Calculated properties

orthorhombic palladium tin germanide (Pd2SnGe) (Pmn21, #31), (100) facet, 3.6 Å film by PBEsol (remark: doubtful) -> DOS within ~0.2 eV of EF 0.755 states/eV per atom
cubic aluminum gallium nitride (Al3GaN4) (Pm-3m, #221) by PBEsol -> calculated bandgap 1.8 eV [measured: Al0.75Ga0.25N (alloy, wurtzite, P63mc): band gap = 5.25 eV (film, 300 K, deep-UV photoluminescence)]
rhombohedral scandium gallium oxide (ScGa3O6) (R-3, #148) by PBEsol -> calculated bandgap 3.5 eV
trigonal ScGe2SbTe5 (P3m1, #156), In atom occupying a Ge lattice site (site 2 of 2), 1 in 8 by rev-vdW-DF2 (remark: doubtful) -> cell spin magnetic moment 0.143 μ_B, highest spin magnetic moment among all atomic sites 0.019 μ_B
HgZnSSe (Pmm2), Cl substituting for Se, 1 in 8 by WC (remark: doubtful: it includes the strain energy of another functional's geometry) -> ΔE_sub 0.2 eV
2H-SiC, neutral C vacancy, 36-atom cell by PBE -> mean outward NN displacement Δr around the defect -0.019 Å, maximum atomic displacement in the host lattice 0.031 Å
tetragonal tungsten boride (W2B) (I4/mcm, #140), (101) facet, 9.0 Å film by r2SCAN -> specific surface energy 3.5 J m⁻²
tetragonal intermetallic TiRhCoAl (P4mm, #99), (110) facet, 4.2 Å film by PBE -> DOS within ~0.2 eV of EF 0.765 states/eV per atom
rock-salt PbSe (Fm-3m), (110) surface, 10.9 Å film by PBEsol (remark: doubtful: it includes the strain energy of another functional's geometry) -> specific surface energy 0.5 J m⁻²
cubic intermetallic CoTi (Pm-3m, #221), (110) facet, 4.2 Å film by PBE (remark: doubtful: it includes the strain energy of another functional's geometry) -> specific surface energy 1.8 J m⁻²
GeSi2C2Sn (I-4m2), neutral C vacancy, 30-atom cell, from the pure elements by r2SCAN -> formation energy 0.2 eV
tetragonal barium aluminum telluride (BaAl2Te4) (I422, #97), (100) facet, 8.5 Å film by rev-vdW-DF2 -> calculated bandgap 2.0 eV